Formula & Space group & Case & lab value & Functional & Remark & Result \\
\hline
rock-salt ZrN & - & - & - & PBE & - & density of states within about 0.4 eV of the Fermi level 0.323 states/eV per atom \\
MoVTe2Se2 & P3m1, trigonal & - & - & r2SCAN & - & density of states within about 0.4 eV of the Fermi level 0.225 states/eV per atom; spin polarisation near the Fermi level 5.47 %; largest spin moment on one atom 1.141 μB \\
ordered Cd0.75Zn0.25Te0.25S0.25Se0.5 & Pm, monoclinic & 1/1 SL & - & PBEsol & doubtful: the cells may differ in a second way, such as a distortion that only some of them made, so their differences needn't come from the stated change & mean distance to the nearest neighbour 2.504 Å \\
Fe3Ni & P4/mmm & - & - & PET-OMat-S (machine-learned potential) & - & energy of formation 0.03 eV per atom \\
ordered LiBr0.5Cl0.5 & R-3m, rhombohedral & 1/1 SL & - & PBE & - & volume 19.0 Å³ per atom \\
Cd2AsI & - & sheet, two layers, parallel, I over a hollow & - & revPBE+D3(BJ)+SOC & - & electron affinity 3.94 eV \\
rock-salt BaSe & Fm-3m & - & - & LDA & - & hole mass (harmonic mean over directions) 0.447 m_e \\
In2GaSb3 & I-4m2, tetragonal & - & - & SCAN & doubtful: it includes the strain energy of another functional's geometry & energy of formation -0.16 eV per atom \\
MgCdO2 & Cm & - & - & MACE-MPA-0 (machine-learned potential) & - & bulk modulus 94 GPa \\
MoS2 & - & nanosheet, bilayer, 180° twist, S above a hollow site & - & LDA & - & ionization potential 5.64 eV \\
vacancy-ordered double perovskite Cs2SnCl6 & - & - & - & PBEsol & - & energy of formation -1.59 eV per atom \\
WSeTe & - & nanosheet, 2L, θ = 180°, Se atop Te & - & LDA & - & binding energy of the two layers 0.093 J/m² \\
FeB-type HfSi & Pnma & - & volume 16.97 Å³/atom (diffraction) & PBEsol & - & volume 16.8 Å³ per atom \\
ordered Cd0.75Hg0.25Se0.25S0.25Te0.5 & P3m1, trigonal & 1/1 SL & - & PET-MAD-S 1.6 (machine-learned potential) & - & bulk modulus 44 GPa \\
NaLiMgGeO4 & C2/m, monoclinic & 2/2 SL & - & HSE06@PBE & - & computed band gap 4.82 eV \\
ScNbO4 & Cmmm, orthorhombic & - & - & SevenNet-l3i5+D3(BJ) (machine-learned potential) & - & energy of formation -2.99 eV per atom \\
PbI2 & - & nanosheet, bilayer, parallel stacking, I above subsurface I & - & revPBE+D3 & - & ionization potential 6.29 eV \\
YNbO4 & P2/c, monoclinic & - & - & PBEsol & - & mean electron mass 1.79 electron masses \\
ordered Sr0.5Ca0.5 & Pmmm, orthorhombic & 3/3 SL & - & PBEsol & - & density 2.310 g/cm³; mean distance to the nearest neighbour 3.922 Å; lattice constant a 4.119 Å; lattice constant b 5.390 Å; lattice constant c 12.40 Å; mean distance from Ca to its 12 nearest neighbours 3.971 Å \\
SnSe2 & - & nanosheet, bilayer, parallel stacking, Se above subsurface Se & - & LDA & - & computed band gap 0.51 eV \\
Ti4CN & I-4m2 & - & - & LDA & - & density of states within about 0.4 eV of the Fermi level 0.595 states/eV per atom \\
GeBrI & - & nanosheet & - & PBE & doubtful: it includes the strain energy of another functional's geometry & energy of formation -0.58 eV per atom \\
GaTe & - & nanosheet, parallel bilayer, Te-on-Te stacking & - & MACE-MPA-0+D3(BJ) (machine-learned potential) & - & binding energy of the two layers 0.171 J/m² \\
BiSbSe2Te & - & sheet, two layers, parallel, Se over Sb & - & PET-MAD-S 1.6+D3(BJ) (machine-learned potential) & - & binding energy of the two layers 0.324 J/m² \\